{"compound": "NiPtFe2", "space_group": "#10", "method": "PBE", "remark": "doubtful: it includes the strain energy of another functional's geometry", "formation energy [eV/atom]": -0.07}
{"compound": "TiTa5C3Si3", "space_group": "#8", "method": "PET-OMAD-S (machine-learned potential)", "formation energy [eV/atom]": -0.47}
{"compound": "AlB2-type NbB2", "space_group": "#191", "method": "PET-OMAD-S (machine-learned potential)", "formation energy [eV/atom]": -0.78, "measured": "formation enthalpy -251 kJ/mol"}
{"compound": "Al2GaAs2Sb", "space_group": "#44", "method": "PBEsol", "formation energy [eV/atom]": -0.29}
{"compound": "In2B4N3P3", "space_group": "#8", "method": "PBE+D4", "remark": "doubtful: it includes the strain energy of another functional's geometry", "formation energy [eV/atom]": -0.13}
{"compound": "InBAsP", "space_group": "#31", "method": "PBEsol", "formation energy [eV/atom]": 0.01}
{"compound": "calcite CaCO3", "method": "SCAN", "remark": "doubtful: it includes the strain energy of another functional's geometry", "formation energy [eV/atom]": -2.50, "measured": "formation enthalpy -1206.9 kJ/mol (298 K)"}
{"compound": "Ni6BSn2", "space_group": "#189", "method": "LDA", "formation energy [eV/atom]": -0.15}
{"compound": "DyFe9Pb2", "space_group": "P4/mbm", "method": "PBE", "formation energy [eV/atom]": 0.16}
{"compound": "B2NP", "space_group": "#115", "method": "PET-OMAD-S (machine-learned potential)", "formation energy [eV/atom]": -0.38}
{"compound": "B4Al2P5As", "space_group": "#25", "method": "PET-MAD-S 1.6 (machine-learned potential)", "formation energy [eV/atom]": -0.31}
{"compound": "HfCdSi2O7", "space_group": "#5", "method": "r2SCAN", "remark": "doubtful: it includes the strain energy of another functional's geometry", "formation energy [eV/atom]": -3.00}
{"compound": "Ge2SbAlTe5", "space_group": "#156", "method": "rVV10", "formation energy [eV/atom]": -0.16}
{"compound": "BiTiBaNaO6", "space_group": "#216", "method": "revPBE", "remark": "doubtful: it includes the strain energy of another functional's geometry", "formation energy [eV/atom]": -1.96}
{"compound": "TaNbW2Si8", "space_group": "Cmm2", "system": "Cmm2 order with 25% unlike pairs", "method": "PET-OMAD-S (machine-learned potential)", "formation energy [eV/atom]": -0.48}
{"compound": "Ga2SeTe2", "space_group": "#166", "method": "PBE+D3(BJ)", "formation energy [eV/atom]": -0.23}
{"compound": "ZrSiGe2", "space_group": "#38", "method": "r2SCAN+SOC", "remark": "doubtful: it includes the strain energy of another functional's geometry", "formation energy [eV/atom]": -0.08}
{"compound": "KFeBr4", "space_group": "P4/mmm", "method": "SevenNet-l3i5 (machine-learned potential)", "formation energy [eV/atom]": -0.82}
{"compound": "Sn2Ni2Cu3Ag", "space_group": "#6", "method": "PBE", "remark": "doubtful: it includes the strain energy of another functional's geometry", "formation energy [eV/atom]": 0.00}
{"compound": "Zn2MnLi3Ge2", "space_group": "#164", "method": "PBE", "formation energy [eV/atom]": -0.19}
{"compound": "WZrLi2O6", "space_group": "#83", "method": "r2SCAN+rVV10", "formation energy [eV/atom]": -2.66}
{"compound": "BaSrZr2O6", "space_group": "R3m", "method": "LDA", "formation energy [eV/atom]": -3.63}
{"compound": "Mo6SbSe8", "space_group": "#148", "method": "PW91", "remark": "doubtful: it includes the strain energy of another functional's geometry", "formation energy [eV/atom]": -0.45}
{"compound": "SnGeS2", "space_group": "#8", "method": "PET-OMat-S (machine-learned potential)", "formation energy [eV/atom]": -0.32}